Simulation summary

HSE06@PBE run on orthorhombic SiS2 (space group Ibam), +1.6% biaxial strain in the (001) plane finished: calculated E_gap = 3.78 eV
GGA-PBEsol run on Hf2Ti5N7 (space group Immm), under biaxial strain of -2.4% in the (001) plane finished: calculated E_gap = 0.00 eV
GGA-PBE run on Cd2Zn6S5Se3 (space group P3m1), +1% biaxial strain in the (11-20) plane finished: calculated E_gap = 0.75 eV
HSE06 hybrid DFT run on MnCr2O4 (space group F-43m) finished: calculated E_gap = 3.72 eV [measured: MnCr2O4 (Fd-3m): band gap = 2.5 eV (single crystal, 10 K, optical conductivity onset from reflectivity)]
PBE0@PBE run on Cd2SSe, atomically thin sheet finished: calculated E_gap = 1.64 eV
HSE06 hybrid DFT run on WReO6 (space group Pmma) finished: calculated E_gap = 0.00 eV
HSE06 hybrid DFT run on TiO2-II (space group Pbcn), +2.4% biaxial strain in the (010) plane finished: calculated E_gap = 3.88 eV [measured: TiO2 (Pbcn): optical gap = 3.18 eV (nanostructure, roughly, taken as an indirect gap, at an unstated temperature, by EELS and diffuse reflectance, on a nanocrystalline powder)]
GW (G0W0 from PBEsol) run on LaAlO3 (space group Imma) finished: calculated E_gap = 5.23 eV [measured: LaAlO3 (perovskite, R-3c): band gap = 5.6 eV]